Simulation summary

| Formula | Space group | Case | Method | Remark | Result | experiment |
|---|---|---|---|---|---|---|
| rhombohedral ordered Cd0.75Zn0.25Se | No. 160 | - | PBEsol | - | lowest optical phonon frequency at Γ (imaginary shown as negative) 28.20 cm⁻¹ | - |
| wurtzite aluminium arsenide | No. 186 | at 2 GPa | MS2 | - | atomic volume 22.4 Å3/atom | AlAs (F-43m) at ambient pressure: volume = 22.67 Å³/atom (diffraction) |
| Ba3Sc4O9 | R-3 | +4.5% biaxial strain in the (11-20) plane | PET-MAD-S 1.6 (machine-learned potential) | - | strain energy 43.49 meV atom⁻¹; mean in-plane normal stress in the tension-positive convention 9.994 GPa | - |
| tetragonal LiZn2AlO4 | No. 121 | - | PBEsol | without LO-TO splitting | ω_max(Γ) 693 cm⁻¹ | - |
| cubic CdPdNiIn | No. 216 | - | r²SCAN | - | theoretical E_gap 0.00 eV | - |
| rhombohedral Mo2W5 | No. 166 | on the lattice of Ti2W5 | r²SCAN | - | phonon resistivity ρph perpendicular to c at T = 300 K 6.018 uOhm cm; phonon-induced electrical resistivity in the c direction at 300 K 5.498 uOhm cm; electron-phonon coupling strength λ 0.288; electronic mean free path ℓ at 300 K 16.29 nm | - |
| hexagonal molybdenum monophosphide | - | +1.5% biaxial strain in the (0001) plane, other dimensions held | HSE06 | - | mean density of states in a window of roughly ±0.2 eV centred on EF 0.313 states/eV per atom; Fermi-surface average of vF 7.386 10⁵ m/s; strain energy 10.34 meV atom⁻¹; mean in-plane normal stress in the tension-positive convention 7.503 GPa | - |
| tetragonal Ti2Co3NiAl6 | No. 107 | at 1.5 GPa | PBEsol | - | atomic volume 12.7 Å3/atom | - |